[HSE06@PBE] ordered In0.75Ga0.25S, sheet: theoretical smallest direct gap = 2.934 eV
[revTPSS] K3RbO2 [Pn-3m], at 4 GPa: theoretical smallest direct gap = 2.137 eV
[PBE+D3(BJ)] Ga4TeSeS2 [P3m1]: theoretical smallest direct gap = 0.363 eV
[HSE06@PBE] Mg2SiO4 [P-3m1], at 7.5 GPa: theoretical smallest direct gap = 7.107 eV; vs experiment: Mg2SiO4 (forsterite, Pnma) at ambient pressure: band gap 8.7 eV (300 K, normal-incidence specular reflectance)
[HSE06@PBE] Mg6S3Te2Se [P31m], +1% biaxial strain in the (0001) plane: theoretical smallest direct gap = 2.769 eV
[HSE06@PBE] tetragonal ordered PbSe0.5Te0.5 [P4mm], -1% uniaxial strain along [001]: theoretical smallest direct gap = 0.578 eV; vs experiment: unstrained PbSe0.5Te0.5 (alloy, Fm-3m): band gap 0.3 eV (300 K, optical gap)
[HSE06@PBE] β-Si3N4 [P63/m], +1.5% uniaxial strain along [0001]: theoretical smallest direct gap = 5.742 eV; vs experiment: unstrained Si3N4 (c (cubic), Fd-3m): band gap 4.8 eV
[PBE+D3(BJ)] monoclinic SnGeS2Se2 [P2/m]: theoretical smallest direct gap = 0.583 eV